Task: estimate the HSE06 hybrid DFT result for MnIr3O8 (R-3m) (+1% uniaxial strain along [11-20]) (remark: doubtful: the run may have ended in a false, metastable or unconverged electronic or spin state).
Answer: computed Eg 0.0 eV

Task: estimate the DFT (PBEsol) result for CeMnOTe2 (C2/m, No. 12).
Answer: average distance from the Ce site to its 3 nearest neighbors 2.325 Å

Q: What does r2SCAN meta-GGA give for GeSi5 (C222, No. 21) ((001) in-plane biaxial strain of +1.5%)?
A: The atomic volume is 21 Å³ per atom.

Measurements on CH7N7O4 (Pc) at ambient pressure find a volume of 9.59 Å³/atom (293 K, diffraction).
Q: What does PET-OMAD-S+D3(BJ) (machine-learned potential) give for CH7N7O4 (Pc, No. 7) (at 4 gigapascals)?
A: The atomic volume is 8 Å³ per atom.

Q: What does SOGGA give for HfRuGe (Pnma, No. 62)?
A: The density of states within about 0.4 eV of the Fermi energy is 0.440 states/eV per atom.

Q: What does DFT-LDA give for W3VS6Se2 (P3m1, No. 156) (at 2 gigapascals)?
A: The density of states within about 0.4 eV of the Fermi energy is 0.188 states/eV per atom, the DOS spin polarization near EF is -8.41 % and the max. atomic spin moment ms is 0.567 Bohr magnetons.

Q: What does r2SCAN meta-GGA give for NbV5C2As2 (Amm2, No. 38) (remark: doubtful)?
A: The density of states within about 0.2 eV of the Fermi energy is 0.655 states/eV per atom.

In experiments on C14H24N2NiO15P4 (C2/c), the volume is 9.56 Å³/atom (293 K, diffraction).
Task: estimate the r2SCAN+rVV10 result for C14H24N2NiO15P4 (C2/c).
Answer: atomic volume 9 Å³ per atom